DFT results

crystal & symmetry & lab value & functional & result \\
\hline
AgGa & #187 & - & r2SCAN meta-GGA & nearest neighbours (Ag–Ga) 2.81 Å \\
VAsO2Br & P21/m & - & r2SCAN+U & hole mass (along b) 2.9 m_e; hole mass (along [101]) 4.4 m_e; hole mass (at 10° from [10−1]) 24 m_e \\
HfZr6Al & #123 & - & r2SCAN meta-GGA & field gradient Vzz (Hf) 1.81 ×10²¹ V/m²; field gradient's asymmetry (Hf) 0.00; quadrupole coupling size (Hf) 147 MHz; highest NQR line (Hf) 31.6 MHz; field gradient Vzz (Al) -0.83 ×10²¹ V/m²; field gradient's asymmetry (Al) 0.00 \\
KNbOCl4 & #5 & - & r2SCAN+rVV10 & gap slope with pressure -64.5 meV/GPa; calculated gap slope with log volume 1.12 eV; calculated least direct gap slope with log volume 1.14 eV; hydrostatic bulk modulus 17.4 GPa \\
Y5BiSe4 & C2/m & - & r2SCAN+rVV10 & states at the Fermi level per eV per atom of its element (Y 4d) 0.80; states at the Fermi level per eV per atom of its element (Bi 6s) 0.007; states at the Fermi level per eV per atom of its element (Bi 6p) 0.14; states at the Fermi level per eV per atom of its element (Se 4p) 0.072 \\
Dy2CoGe2 & C2/m & - & r2SCAN meta-GGA & mean Bader charge (Dy) 1.46 e; mean Bader charge (Co) -0.50 e; mean Bader charge (Ge) -1.21 e \\
Ni7Pt4 & #2 & - & r2SCAN meta-GGA & resistivity times mean free path along worst axis 10.7 ×10⁻¹⁶ Ω m²; spin polarisation of current 52 % \\
La2ZrRh4Sb3 & #115 & - & r2SCAN meta-GGA & electrons per atom (filled shells, La 5d) 2.1; band centre from the Fermi level (filled shells, La 5d) -2.35 eV; electrons per atom (filled shells, La 4f) 0.2; band centre from the Fermi level (filled shells, La 4f) -1.80 eV; electrons per atom (filled shells, Zr 4d) 3.0; band centre from the Fermi level (filled shells, Zr 4d) -2.43 eV \\
C6H4BO2Br & #15 & volume 12.09 Å³/atom (120 K, diffraction) & r2SCAN+rVV10 & volume 11 Å³/atom \\
NaTiSe2 & #166 & - & r2SCAN meta-GGA & nearest neighbours (Ti–Se) 2.63 Å; nearest neighbours (Na–Se) 2.94 Å \\
Sn2Se3 & #62 & - & r2SCAN+rVV10 & mean Bader basin volume (Sn) 21.6 Å³; mean Bader basin volume (Se) 30.5 Å³ \\
chalcopyrite CdSnSb2 & - & - & r2SCAN+rVV10 & reflectance (450 nm) 42 %; reflectance (550 nm) 38 %; reflectance (633 nm) 37 %; reflectance (650 nm) 39 % \\